Simulation summary

Mo3B4 (Immm, orthorhombic) by DFT-r2SCAN (remark: without LO-TO splitting) => highest zone-center phonon 773 cm-1
Ba2PtO4 (Cmmm) by MACE-MPA-0 (machine-learned potential) => volume 20 Å³/atom
Zr3RuAl3Sn2 (P-62m, hexagonal) by DFT-r2SCAN => resistivity at 300 K 83 μΩ cm
IrPdCuGa (F-43m, cubic) by r2SCAN+rVV10+SOC => density of states within about 0.2 eV of the Fermi level 0.348 states/eV per atom, mean Fermi velocity 5.493 10⁵ m/s
C15 TaV2 (Fd-3m, cubic), -3% uniaxial strain along [110] by PET-OMat-S (machine-learned potential) => volume 15 Å³/atom [lab value: unstrained TaV2 (Fd-3m): volume 15.29 Å³/atom (diffraction)]
ScTiCu4Al2 (P4/mmm, tetragonal) by DFT-r2SCAN => volume 14 Å³/atom
BaAg2PtSi (I4mm) by DFT-PBEsol => resistivity at 300 K 33 μΩ cm
ScInBiO2 (I4mm, tetragonal) by DFT-PBEsol => density of states within about 0.4 eV of the Fermi level 0.217 states/eV per atom, highest zone-centre vibration of the computed cell 671.4 cm⁻¹